DFT results

formula	symmetry	case	method	volume [Å³ per atom]	experimental value
YCuOSe	P4/mmm, no. 123	-	r2SCAN+rVV10	16.5	-
Lu$_{3}$Zn$_{3}$Ge$_{2}$TaO$_{14}$	P321, no. 150	-	hybrid DFT (HSE06)	12.4	-
YScCu$_{2}$Ge$_{2}$	P$\bar{3}$m1, no. 164	-	DFT (r2SCAN)	17.7	-
AgCuO2	Pmna	-	DFT-PBE	13.0	AgCuO2 (R-3m): volume 12.39 Å³/atom (diffraction)
Fe2P-type Pt$_{2}$Ge	P$\bar{6}$2m, no. 189	spin-unpolarized	DFT-PBE	15.8	-
MgSnBr$_{4}$	C2/m, no. 12	-	r2SCAN+rVV10	30.4	-
Li$_{2}$FeO$_{3}$	Cc, no. 9	-	hybrid DFT (HSE06)	8.4	-
LuAlO$_{3}$	P6$_{3}$/mmc, no. 194	-	DFT (r2SCAN)	11.3	-